Calculated properties

rMS-RPBEl gives As1 In4 N2 P1 (Pmm2) (at 3 gigapascals) an average volume per atom of 20.6 A^3/atom. optPBE-vdW gives Co1 Ni8 Pt4 (C2/m) a magnetic moment of 0.63 Bohr magnetons per atom. PBEsol predicts that O2 Sr1 Zn1 (R3̄m) (+2% isotropic strain within the (101̄0) plane) has a direction-averaged hole mass m_h (harmonic mean) of 1.346 m_0, a strain energy per atom of 6.072 meV atom⁻¹ and an avg. in-plane stress (+ = tension) of 2.687 GPa. r2SCAN predicts that alpha-MnMoO4-type CrVO₄ (at 3 gigapascals) has a cell length a of 9.739 Å, a b of 8.784 Å, a unit-cell parameter c of 6.800 Å, a density of 4.001 g/cc, an average nearest-neighbor distance ⟨d_NN⟩ of 1.742 Å and a shortest Cr nearest-neighbour distance of 1.892 Å. GLLB-SC gives As1 F1 Sr2 (R3̄m) a theoretical bandgap energy of 2.93 eV. HSE06 predicts that N2 W1 Zn1 (P6₃mc) (remark: doubtful: it includes the strain energy of another functional's geometry) has a formation energy of -0.34 eV atom⁻¹. In experiments on Ge4 La5 (Pnma), the volume is 28.46 Å³/atom (diffraction). PBEsol predicts that Ge4 La5 (C2/m) has an average volume per atom of 26.9 A^3/atom. PBEsol predicts that Bi2 Lu1 Y1 (P4/mmm) (lattice fixed to that of YUBi₂) has a min. optical phonon freq. at Γ (imag. as negative) of 42.85 cm-1.